Computed values

At the PBE level, a (110)-oriented surface of HfPtSi (hafnium platinum silicide) [Pnma] (10.0 Å thick) shows a vacuum work function of 4.09 eV.
At the PBEsol level, a neutral vacant Al site (VAl) in InAlS3 (indium aluminum sulfide) [R3c] (30-site supercell, all Δμ = 0 relative to the elemental phases) (remark: doubtful: it includes the strain energy of another functional's geometry) shows a defect formation energy of 5.86 eV.
At the HSE06@PBE level, As incorporated on the S sublattice (AsS) in Li2NaPS4 [I-4] (1-in-16 replacement) (remark: doubtful) shows a calculated largest energy gap near the Fermi level of 1.295 eV.
Experiment gives undoped SiO2 (amorphous, fused silica) a band gap of 9.0 eV (298 K). According to HSE06@PBE, a neutral vacant Si site (VSi) in low cristobalite (silica) (24-atom host supercell) has a calculated largest energy gap near the Fermi level of 3.944 eV, a calculated energy of the lowest unoccupied state relative to the highest occupied state of 1.752 eV, a total magnetic moment per cell of 4 Bohr magnetons and a maximum atom-resolved spin moment of 0.559 Bohr magnetons.
At the r2SCAN level, Gd2O3 [Ia-3] shows a maximum atom-resolved spin moment of 6.854 Bohr magnetons.
According to r2SCAN, an O3-type sodium chromium disulfide(11-20) slab (3.5 Å thick) has a γ_surf of 0.68 J/m².
As measured, Al0.75Ga0.25N (alloy, wurtzite, P63mc) has a band gap of 5.25 eV (film, 300 K, deep-UV photoluminescence). At the PBEsol level, a neutral Ga-on-Al antisite defect (GaAl) in Al3GaN4 (aluminum gallium nitride) [Pm-3m] (32-atom host supercell) shows a calculated largest energy gap near the Fermi level of 1.735 eV and a calculated energy of the lowest unoccupied state relative to the highest occupied state of 1.735 eV.
At the r2SCAN level, a neutral vacant Cu site (VCu) in Pt-Cu-Al compound Pt2CuAl [P4/mmm] (32-atom host supercell) shows a DOS within ~0.4 eV of EF of 0.261 states/eV per atom.
In the lab, CdTe (zinc blende, F-43m) shows an electron affinity of 4.28 eV (300 K). At the HSE06 level, the (110) surface of zinc-blende CdTe [F-43m] (9.3 Å film) shows an electron affinity (EA) of 3.70 eV.
According to PBE+D3(BJ), the (010) surface of CdP2 [Pna21] (5.5 Å film) (remark: doubtful: it includes the strain energy of another functional's geometry) has a γ_surf of 0.86 J/m².
At the PBE+D3(BJ) level, Sb substituting for Pt in TiPtSe4 [P-3m1] (1 in 6) shows an a-axis lattice constant of 3.642 Å, a c-axis lattice parameter of 22.10 Å, a mean dopant–neighbour distance over the 6 closest atoms of 2.677 Å and a relative change in volume per atom of 2.277 %.
According to PBEsol, ZnCdBe2TeSe3 [Cm] has a theoretical density of 5.290 g/cc, an average distance from each atom to its closest neighbor of 2.328 Å, an a-axis lattice constant of 13.13 Å, a lattice constant b of 3.936 Å, a c-axis lattice parameter of 6.891 Å and a β (conventional cell) of 99.10 °.
At the HSE03 level, the (11-20) surface of ScGaN2 [P3m1] (5.0 Å film) shows a calculated energy band gap of 2.30 eV.
At the PBEsol level, Zn incorporated on the Ni sublattice (ZnNi) (next to 12 Ni) in Cu-Ni compound CuNi7 [Fm-3m] (1-in-28 replacement) shows a DOS within ~0.4 eV of EF of 1.406 states/eV per atom, a spin polarization ratio near the Fermi energy of -51.43 % and a maximum atom-resolved spin moment of 0.563 Bohr magnetons.
According to rev-vdW-DF2, Si4GeC3 [P3m1] (remark: doubtful: it includes the strain energy of another functional's geometry) has a SiC–SiGe mixing energy (P63mc endmembers as reference) of 236.1 meV/atom.
According to PBE+D3(BJ), a two-dimensional structure of Hf4Se3S5 [Cm] (2-layer) has an electron affinity (EA) of 5.12 eV.